Crystal & Space group & expt. & Method & Result \\
\hline
Sc4ZrN5 & I4/m & - & HSE06 & E_form -2.08 eV atom⁻¹ \\
C6H5ClN2 & P-1 & volume 12.61 Å³/atom (123 K, diffraction) & r²SCAN+D3(BJ) & mean atomic volume 11.3 Å³/atom \\
Cr3Cu & P63/mmc & - & PET-OMat-S (machine-learned potential) & frequency of the lowest Γ-point optical mode (negative values denote imaginary frequencies) 130.8 1/cm \\
Mg4SnTe4Se & Cm & - & HSE06 & computed band-gap energy 2.01 eV \\